DFT results

Compound  Space group  Case  Functional  Remark  Result  measured
SiTeZr  #129  -  PET-OMAD-S+D3(BJ) (machine-learned potential)  -  lowest optical phonon at the zone centre (negative if imaginary) 100.4 cm⁻¹  -
O₄SiSn  #141  -  PW91  -  volume 11.2 Å³/atom  -
O₂Zr  #137  -1.5% biaxial strain in the (100) plane  PET-MAD-S 1.6 (machine-learned potential)  -  volume 11.1 Å³/atom  unstrained O2Zr (P42/nmc): volume 11.13 Å³/atom (diffraction)
CaFe₂Te₄  #74  -  AM05  -  net magnetic moment 0.00 μB/atom  -
ζ′-Ag₂Ga  -  -  DFT (LDA)  -  density of states within about 0.2 eV of the Fermi level 0.266 states/eV per atom  -
MnFeCo2Pt2Ni2  P4/mmm  +1.2% biaxial strain in the (001) plane  PET-OMat-S (machine-learned potential)  -  energy relative to the unstrained cell 1.483 meV/atom; mean in-plane stress, positive in tension 1.498 GPa  -
W2Mo2S7Se  Pm  -2.4% biaxial strain in the (001) plane, other dimensions held  vdW-DF2  doubtful  mean electron effective mass 0.71 m_e  -
MoW3S8  Imm2  +0.8% biaxial strain in the (001) plane  MACE-MPA-0+D3(BJ) (machine-learned potential)  -  volume 18.2 Å³/atom  -
OZn  #123  +1.2% biaxial strain in the (001) plane  DFT-HSE06  doubtful: the step to a band edge, which was taken from another method's bands, may not hold here  calculated smallest direct gap 3.396 eV  unstrained OZn (P63mc): band gap 3.2 eV (300 K)
Co₃Nb₂Ni  #194  -  DFT-PBEsol  -  density 9.466 g/cm³; mean distance to the nearest neighbour 2.478 Å; lattice constant a 4.728 Å; lattice constant c 7.636 Å; mean distance from the Ni site to its 6 nearest neighbours 2.354 Å  -
rutile VO2  P42/mnm  -  PET-OMat-S (machine-learned potential)  doubtful: it relaxed to a cell whose proportions differ from the given one's by over 8%  volume 10.3 Å³/atom  volume 9.77 Å³/atom (diffraction)
CoNiSi4  P4/mmm  -2.4% biaxial strain in the (001) plane  GFN1-xTB (tight binding)  -  energy relative to the unstrained cell 3.965 meV/atom; mean in-plane stress, positive in tension -2.025 GPa  -
Ge₅Si₃  #215  +0.5% biaxial strain in the (001) plane  GFN1-xTB (tight binding)  -  calculated band gap 0.23 eV  -
As₂MoNb  #25  +2% biaxial strain in the (010) plane  DFT-PBEsol  -  longest distance from Mo to its first shell of neighbours 2.568 Å; strain normal to the (010) plane -1.580 %  -
GeIn₂O₇Si  #8  +1.5% biaxial strain in the (001) plane  DFT-r2SCAN  -  longest distance from O to its first shell of neighbours 1.753 Å; strain normal to the (001) plane -1.579 %  -
B₄Mn₁₁NdTb₂  #191  -  DFT-PBE  -  lattice constant a 5.239 Å; lattice constant c 9.996 Å  -
MgO₄Zn₃  #115  +4.5% uniaxial strain along [110]  DFT-PBEsol  -  mean transverse strain -1.915 %  -
BiSb  Fm-3m  -  DFT-PBE  doubtful  density of states within about 0.2 eV of the Fermi level 0.228 states/eV per atom  -
FeIrO₆Sr₃  #167  -  DFT-r2SCAN  -  largest spin moment on one atom 4.000 μB  -
BrGe₂P  -  2D sheet, +1% biaxial strain in its plane  DFT-PBEsol  -  ionization energy 5.47 eV  -
O₈Rb₃ScV₂  #164  -  PBE+U  -  volume 17.3 Å³/atom  -
BCFeSc  #99  -  DFT-r2SCAN  -  density of states within about 0.2 eV of the Fermi level 0.440 states/eV per atom; spin polarisation near the Fermi level -40.53 %; largest spin moment on one atom 1.842 μB  -
N₅Nb₂Ta₂Ti  #12  +2% biaxial strain in the (010) plane  DFT-PBEsol  -  lattice constant a 9.960 Å; lattice constant b 4.281 Å; lattice constant c 7.011 Å; density 10.40 g/cm³; mean distance to the nearest neighbour 2.141 Å; shortest distance from Ti to its first shell of neighbours 2.140 Å  -
CGaMo₂ MAX phase  -  -  PET-OMAD-S (machine-learned potential)  -  volume 13.0 Å³/atom  -
Hg₂S₃Zn  #119  -  DFT-PBEsol  -  elastic constant C44 29.05 GPa; Poisson's ratio (Hill average) 0.360; longitudinal speed of sound in a polycrystal 3.712 km/s; transverse speed of sound in a polycrystal 1.735 km/s; elastic Debye temperature 203.8 K  -
fcc Ca  #225  -  WC  -  calculated band gap 0.00 eV  band gap 0 eV (fcc, a metal, no gap)
Cl₈HfTi  #3  +3% uniaxial strain along [001]  optB88-vdW  -  calculated smallest direct gap 2.279 eV  -
AlIn₂Sb₃  #119  -  DFT (LDA)  doubtful: the gap is so narrow that the bands may be inverted  mean electron effective mass 0.02 m_e  -
PbSnO3  Amm2  +1.5% biaxial strain in the (010) plane  DFT-PBEsol  -  energy relative to the unstrained cell 4.162 meV/atom; mean in-plane stress, positive in tension 3.429 GPa  -
S₃W  #221  -2.4% biaxial strain in the (111) plane  PET-OMAD-S (machine-learned potential)  -  energy relative to the unstrained cell 8.400 meV/atom; mean in-plane stress, positive in tension -2.262 GPa  -
AlNbO₆Sr₂  #123  -  DFT-r2SCAN  -  volume 12.0 Å³/atom  -
AgBr₂Cu  #156  -  DFT-PBE  -  mean electron effective mass 0.14 m_e  -